Calculated properties

Ti₂PbBaO₆ [Pmm2, orthorhombic], -1.6% biaxial strain in the (010) plane by r2SCAN+rVV10 → computed smallest direct gap 2.477 eV
AlSc₃N₄ [R-3m, rhombohedral] by DFT-r2SCAN → elastic constant C33 491.7 GPa, elastic constant C44 150.7 GPa, Poisson's ratio (Hill average) 0.213, longitudinal speed of sound in a polycrystal 10.11 km/s, transverse speed of sound in a polycrystal 6.105 km/s, elastic Debye temperature 914.8 K
RuScGe₂ [Fm-3m, cubic] by revPBE → formation energy -0.36 eV per atom
RuCaO₂Se [P4/mmm, tetragonal], at 10 GPa by DFT-r2SCAN → computed band gap 0.00 eV
ZnCdGe₂O₆ [R3, rhombohedral] by MACE-MPA-0 (machine-learned potential) → bulk modulus 97 GPa
Zr₂N₂O [I4/mmm, tetragonal] by MACE-MPA-0 (machine-learned potential) → bulk modulus 131 GPa
ScAlO3 [R-3c], at 10 GPa by PBEsol0 → computed smallest direct gap 6.611 eV
PtCoSi [F-43m] by DFT-PBE → volume 14.6 Å³ per atom
ZnMnCdS₃ [Imm2, orthorhombic], -1.5% biaxial strain in the (001) plane by PBE+U → largest spin moment on one atom 4.462 μB
Ni₃Y₂Ge₃Si₂ [Ibam, orthorhombic] by DFT-PBE → formation energy -0.69 eV per atom
Mn3Al [I4/mmm], -2% biaxial strain in the (001) plane by DFT-PBE → density of states within about 0.2 eV of the Fermi level 0.965 states/eV per atom, mean Fermi velocity 2.622 10⁵ m/s, spin polarisation near the Fermi level -45.47 %, largest spin moment on one atom 2.385 μB
Ca2GeO4 [P21/c] by MACE-MPA-0 (machine-learned potential) → shear modulus (Hill average) 34.40 GPa, Young's modulus (Hill average) 88.79 GPa, Poisson's ratio (Hill average) 0.290, longitudinal speed of sound in a polycrystal 5.815 km/s, transverse speed of sound in a polycrystal 3.160 km/s, elastic Debye temperature 426.3 K
MnPd₃Rb₂O₆ [R-3m, rhombohedral] by DFT-r2SCAN → net magnetic moment 0.00 μB per atom
CuAu-ordered AlGaAs₂, +1% biaxial strain in the (001) plane by GFN1-xTB (tight binding) → energy relative to the unstrained cell 1.126 meV/atom, mean in-plane stress, positive in tension 0.773 GPa
h-boron nitride, -3% biaxial strain in the (0001) plane by DFT (LDA) → volume 8.1 Å³ per atom [measured: unstrained BN (P63/mmc): volume = 9.04 Å³/atom (diffraction)]
PtIr [C2/m, monoclinic], at 4 GPa by DFT-PBE → density of states within about 0.2 eV of the Fermi level 1.280 states/eV per atom, mean Fermi velocity 3.913 10⁵ m/s
CSi₃ [R3m, rhombohedral] by SevenNet-0 (machine-learned potential) → bulk modulus 105 GPa
LiAlS2 [R3m], on the lattice of LiAlSe2 by r2SCANh → computed band gap 2.38 eV
Sc₂OSeTe [Cm, monoclinic] by LAK → computed band gap 0.00 eV
Mn₂SeTe [P3m1, trigonal] by DFT-PBEsol (remark: not the ground state) → lowest optical phonon at the zone centre (negative if imaginary) 26.65 cm⁻¹
TiWN2 [P4/mmm] by DFT-r2SCAN → density of states within about 0.2 eV of the Fermi level 0.490 states/eV per atom
NbTa₂VC₄ [Pmm2, orthorhombic], -0.75% uniaxial strain along [100] by DFT-r2SCAN → energy relative to the unstrained cell 1.009 meV/atom, uniaxial stress, positive in tension -3.786 GPa
α-AgGaO2 [R-3m] by vdW-DF-cx → volume 12.2 Å³ per atom [measured: AgGaO2 (Pna21): volume = 13.59 Å³/atom (293 K, diffraction)]
GeSi₇ [P-43m, cubic], -2.4% biaxial strain in the (001) plane by Tersoff (force field) (remark: without LO-TO splitting) → highest zone-center phonon frequency 547 cm⁻¹